DFT results

r2SCAN+rVV10 predicts that a (001) slab of Zr2N (zirconium nitride) (P42/mnm) (6.6 Å film) (remark: doubtful: it includes the strain energy of another functional's geometry) has a γ_surf of 2.6 J/m^2. r2SCAN gives a neutral Li interstitial defect (Li_i) in ordered Cd0.5Hg0.5S0.5Se0.5 (P3m1) (36-atom cell, from the pure elements) a defect formation enthalpy ΔH_f of -1.0 eV. PBEsol predicts that a neutral Zr vacancy in a sheet of Hf2ZrS6 (36-atom cell) has a z_max − z_min of the atomic positions of 3.933 Å, a mean radial displacement of the defect's first coordination shell (positive outward) of -0.300 Å and a maximum host-atom displacement of 0.776 Å. PBE+D3(BJ) gives a sheet of BiSbS3 (R3m) (2 layers) (remark: doubtful) an electron affinity (EA) of 5.2 eV. PBE gives a neutral N-on-Al antisite in Ti2AlN (P63/mmc) (32-atom cell) a mean radial displacement of the defect's first coordination shell (positive outward) of -0.018 Å and a maximum host-atom displacement of 0.094 Å. PBEsol predicts that ZrTa6C7 (zirconium tantalum carbide) (R-3m) has a unit cell dimension a of 3.160 Å and a lattice constant c of 54.22 Å. SCAN gives N replacing C (N_C) in MgCu2ZrC2 (magnesium copper zirconium carbide) (P4/mmm) (25% N) a DOS near E_F (about ±0.4 eV) of 0.390 states/eV per atom. PBEsol gives Li replacing Mg (Li_Mg) (site 1 of 2) in ordered Mg0.5Zn0.5O (Pmmm) (1 in 12) a substitution energy of 2.7 eV. r2SCAN gives In4Al2N4AsP (Cm) a calculated density of 5.432 g/cm³, a mean nearest-neighbour (NN) spacing of 2.089 Å, a unit cell dimension a of 13.24 Å, a b lattice parameter of 3.694 Å, a lattice constant c of 8.759 Å and a ∠(a, c) of the conventional cell of 105.5 °. PBE predicts that the ordered Ga0.8Al0.2P(100) surface (Imm2) (5.8 Å film) has a γ_surf of 0.8 J/m^2. PBE gives the (11-20) surface of CaHfO2F2 (R3m) (3.7 Å film) a computed smallest valence-to-conduction band gap at the same k-point of 4.366 eV. In the lab, In2Ge2O7 (C2/m) shows a volume of 12.73 Å³/atom (300 K, diffraction). PBEsol gives thortveitite-type In2Ge2O7 (C2/m) a volume of 13 Å3/atom.